ZnSe (P3m1) by PET-OMAD-S (machine-learned potential) → mean lattice thermal conductivity at 300 K 12.90 W/(m K), lattice thermal conductivity across the c axis at 300 K 13.24 W/(m K), lattice thermal conductivity along the c axis at 300 K 12.22 W/(m K), mean lattice thermal conductivity at 300 K with a single isotope of each element 13.39 W/(m K) [measured: ZnSe (F-43m): thermal conductivity 0.19 W/(cm K) (300 K, lattice part), thermal conductivity 18 W/(m K) (polycrystal, CVD)]
Al₆As₅Sb (P3m1), biaxial ε_∥ = -3%, (0001) plane by PET-OMat-S+D3(BJ) (machine-learned potential) → mean lattice thermal conductivity at 300 K 19.22 W/(m K), lattice thermal conductivity across the c axis at 300 K 22.61 W/(m K), lattice thermal conductivity along the c axis at 300 K 12.43 W/(m K), mean lattice thermal conductivity at 300 K with a single isotope of each element 19.27 W/(m K)
Ta₂O₅ (Pmmn), biaxial ε_∥ = +1.6%, (100) plane by r²SCAN → mean lattice thermal conductivity at 300 K 13.14 W/(m K), mean lattice thermal conductivity at 300 K with a single isotope of each element 13.15 W/(m K) [measured: Ta2O5 (phase not stated): thermal conductivity 0.12 W/(m K) (cross-plane, 0.5-2.0 um sputtered film on silicon)]
BeZnTe₂ (P3m1), biaxial ε_∥ = -2.25%, (0001) plane by r²SCAN → mean lattice thermal conductivity at 300 K 23.68 W/(m K), lattice thermal conductivity across the c axis at 300 K 25.88 W/(m K), lattice thermal conductivity along the c axis at 300 K 19.29 W/(m K), mean lattice thermal conductivity at 300 K with a single isotope of each element 26.38 W/(m K)
2H-AgGaO₂ (P6₃/mmc) by PET-OMAD-S+D3(BJ) (machine-learned potential) → mean lattice thermal conductivity at 300 K 22.36 W/(m K), lattice thermal conductivity across the c axis at 300 K 22.42 W/(m K), lattice thermal conductivity along the c axis at 300 K 22.22 W/(m K), mean lattice thermal conductivity at 300 K with a single isotope of each element 22.66 W/(m K)
BeTe (F4̄3m) by PET-MAD-S 1.6 (machine-learned potential) → mean lattice thermal conductivity at 300 K 74.74 W/(m K), mean lattice thermal conductivity at 300 K with a single isotope of each element 124.2 W/(m K)
rock-salt MgSe (Fm3̄m) by r²SCAN → mean lattice thermal conductivity at 300 K 12.13 W/(m K), mean lattice thermal conductivity at 300 K with a single isotope of each element 12.53 W/(m K)
alpha-GeTe (R3m), +3.6% [112̄0]/[11̄00] shear strain by PET-OMAD-S (machine-learned potential) → mean lattice thermal conductivity at 300 K 5.554 W/(m K), lattice thermal conductivity across the c axis at 300 K 5.739 W/(m K), lattice thermal conductivity along the c axis at 300 K 5.184 W/(m K), mean lattice thermal conductivity at 300 K with a single isotope of each element 5.687 W/(m K) [measured: GeTe (rhombohedral, R3m): thermal conductivity 8 W/(m K) (300 K, total, p-type with high carrier concentration); unstrained GeTe (R3m): thermal conductivity 2.04 W/(m K) (lattice part)]
zinc-blende GaN (F4̄3m) by PBEsol → mean lattice thermal conductivity at 300 K 206.8 W/(m K), mean lattice thermal conductivity at 300 K with a single isotope of each element 288.1 W/(m K) [measured: GaN (P63mc): thermal conductivity 220 W/(m K)]
LiYTe₂ (P3̄m1) by r²SCAN → mean lattice thermal conductivity at 300 K 1.604 W/(m K), lattice thermal conductivity across the c axis at 300 K 1.941 W/(m K), lattice thermal conductivity along the c axis at 300 K 0.930 W/(m K), mean lattice thermal conductivity at 300 K with a single isotope of each element 1.614 W/(m K)
Cs₆OTe₂ (P3̄m1) by r²SCAN → mean lattice thermal conductivity at 300 K 0.320 W/(m K), lattice thermal conductivity across the c axis at 300 K 0.349 W/(m K), lattice thermal conductivity along the c axis at 300 K 0.262 W/(m K), mean lattice thermal conductivity at 300 K with a single isotope of each element 0.320 W/(m K)
KAlSi (P6̄m2) by r²SCAN (remark: doubtful: two programs disagree under PBEsol) → mean lattice thermal conductivity at 300 K 9.531 W/(m K), lattice thermal conductivity across the c axis at 300 K 12.88 W/(m K), lattice thermal conductivity along the c axis at 300 K 2.832 W/(m K), mean lattice thermal conductivity at 300 K with a single isotope of each element 9.708 W/(m K)
SrMgO2 (R-3m) by r²SCAN (remark: doubtful) → mean lattice thermal conductivity at 300 K 4.695 W/(m K), lattice thermal conductivity across the c axis at 300 K 4.002 W/(m K), lattice thermal conductivity along the c axis at 300 K 6.081 W/(m K), mean lattice thermal conductivity at 300 K with a single isotope of each element 4.712 W/(m K)
Al5P3As2 (Imm2), at 4 GPa by PET-OMAD-S (machine-learned potential) → mean lattice thermal conductivity at 300 K 31.54 W/(m K), mean lattice thermal conductivity at 300 K with a single isotope of each element 31.54 W/(m K)
calcite-type ScBO₃ (R3̄c) by PET-MAD-S 1.6 (machine-learned potential) → mean lattice thermal conductivity at 300 K 15.97 W/(m K), lattice thermal conductivity across the c axis at 300 K 15.70 W/(m K), lattice thermal conductivity along the c axis at 300 K 16.51 W/(m K), mean lattice thermal conductivity at 300 K with a single isotope of each element 16.13 W/(m K) [measured: thermal conductivity 23 W/(m K) (along c, 300 K, absolute steady-state longitudinal heat flow)]
ordered Ba₀.₂₅Sr₀.₇₅O (Pm3̄m), under 8 GPa pressure by PBEsol (remark: doubtful: two programs disagree under PBEsol) → mean lattice thermal conductivity at 300 K 6.949 W/(m K), mean lattice thermal conductivity at 300 K with a single isotope of each element 6.968 W/(m K)
ordered Ga₀.₂Al₀.₈N (Imm2), under uniaxial strain of -0.5% in the [100] direction by PET-OMAD-S (machine-learned potential) → mean lattice thermal conductivity at 300 K 101.3 W/(m K), mean lattice thermal conductivity at 300 K with a single isotope of each element 104.7 W/(m K)
ordered Ge₀.₇₅Si₀.₂₅O₂ (Cmmm) by PET-OMat-S (machine-learned potential) → mean lattice thermal conductivity at 300 K 28.78 W/(m K), mean lattice thermal conductivity at 300 K with a single isotope of each element 29.95 W/(m K)
normal spinel MgAl₂O₄, biaxial ε_∥ = -3%, (110) plane by PET-OMAD-S (machine-learned potential) → mean lattice thermal conductivity at 300 K 36.73 W/(m K), mean lattice thermal conductivity at 300 K with a single isotope of each element 37.24 W/(m K) [measured: unstrained MgAl2O4 (spinel, Fd-3m): thermal conductivity 14.6 W/(m K) (300 K)]
Li₂BaCaAs₂ (P3̄m1) by PET-OMat-S (machine-learned potential) (remark: doubtful) → mean lattice thermal conductivity at 300 K 1.448 W/(m K), lattice thermal conductivity across the c axis at 300 K 1.743 W/(m K), lattice thermal conductivity along the c axis at 300 K 0.856 W/(m K), mean lattice thermal conductivity at 300 K with a single isotope of each element 1.461 W/(m K)
In₅P₂AsSb₂ (R3m) by r²SCAN (remark: doubtful: two programs disagree under PBEsol) → mean lattice thermal conductivity at 300 K 10.69 W/(m K), lattice thermal conductivity across the c axis at 300 K 11.92 W/(m K), mean lattice thermal conductivity at 300 K with a single isotope of each element 10.73 W/(m K)
wurtzite BeO by r²SCAN → mean lattice thermal conductivity at 300 K 352.8 W/(m K), lattice thermal conductivity across the c axis at 300 K 355.4 W/(m K), lattice thermal conductivity along the c axis at 300 K 347.5 W/(m K), mean lattice thermal conductivity at 300 K with a single isotope of each element 360.9 W/(m K) [measured: thermal conductivity 220 W/(m K), thermal conductivity 370 W/(m K) (bromellite, in the basal plane), thermal conductivity 250 W/(m K) (wurtzite, ceramic)]
chalcopyrite MgSnAs₂ (I4̄2d) by PET-OMAD-S (machine-learned potential) → mean lattice thermal conductivity at 300 K 9.008 W/(m K), lattice thermal conductivity across the c axis at 300 K 9.006 W/(m K), lattice thermal conductivity along the c axis at 300 K 9.011 W/(m K), mean lattice thermal conductivity at 300 K with a single isotope of each element 9.147 W/(m K)
alpha-NaAlO₂ by PBEsol → mean lattice thermal conductivity at 300 K 21.54 W/(m K), lattice thermal conductivity across the c axis at 300 K 26.39 W/(m K), lattice thermal conductivity along the c axis at 300 K 11.83 W/(m K), mean lattice thermal conductivity at 300 K with a single isotope of each element 21.56 W/(m K)
BaSb (P6̄2m) by PET-OMat-S (machine-learned potential) → mean lattice thermal conductivity at 300 K 0.995 W/(m K), lattice thermal conductivity across the c axis at 300 K 1.051 W/(m K), lattice thermal conductivity along the c axis at 300 K 0.881 W/(m K), mean lattice thermal conductivity at 300 K with a single isotope of each element 0.996 W/(m K)
Al3NAs2 (I-4m2), at 16 GPa by PBEsol (remark: doubtful: two programs disagree under PBEsol) → mean lattice thermal conductivity at 300 K 4.079 W/(m K), lattice thermal conductivity across the c axis at 300 K 5.274 W/(m K), mean lattice thermal conductivity at 300 K with a single isotope of each element 4.079 W/(m K)
ordered Ge₂.₅Si₀.₅N₄ (F4̄3m), biaxial ε_∥ = -0.75%, (111) plane by PET-OMat-S (machine-learned potential) → mean lattice thermal conductivity at 300 K 39.27 W/(m K), lattice thermal conductivity across the c axis at 300 K 38.72 W/(m K), lattice thermal conductivity along the c axis at 300 K 40.37 W/(m K), mean lattice thermal conductivity at 300 K with a single isotope of each element 41.59 W/(m K)
ordered BaSe₀.₅Te₀.₅ (R3̄m) by PET-OMAD-S (machine-learned potential) → mean lattice thermal conductivity at 300 K 4.037 W/(m K), lattice thermal conductivity across the c axis at 300 K 3.758 W/(m K), lattice thermal conductivity along the c axis at 300 K 4.595 W/(m K), mean lattice thermal conductivity at 300 K with a single isotope of each element 4.092 W/(m K)
Ga₃PO₇ (R3m) by PET-OMat-S (machine-learned potential) → mean lattice thermal conductivity at 300 K 6.161 W/(m K), lattice thermal conductivity across the c axis at 300 K 6.186 W/(m K), lattice thermal conductivity along the c axis at 300 K 6.112 W/(m K), mean lattice thermal conductivity at 300 K with a single isotope of each element 6.186 W/(m K)
BaZnOS (P6₃mc) by PET-MAD-S 1.6 (machine-learned potential) → mean lattice thermal conductivity at 300 K 2.913 W/(m K), lattice thermal conductivity across the c axis at 300 K 3.018 W/(m K), lattice thermal conductivity along the c axis at 300 K 2.704 W/(m K), mean lattice thermal conductivity at 300 K with a single isotope of each element 2.937 W/(m K)
ordered MgS₀.₂Se₀.₈ (Immm), under uniaxial strain of +1.2% in the [010] direction by PET-OMat-S (machine-learned potential) → mean lattice thermal conductivity at 300 K 4.076 W/(m K), mean lattice thermal conductivity at 300 K with a single isotope of each element 4.112 W/(m K)
La₂TaVO₈ (I4̄m2) by r²SCAN → mean lattice thermal conductivity at 300 K 5.407 W/(m K), lattice thermal conductivity across the c axis at 300 K 4.940 W/(m K), lattice thermal conductivity along the c axis at 300 K 6.342 W/(m K), mean lattice thermal conductivity at 300 K with a single isotope of each element 5.410 W/(m K)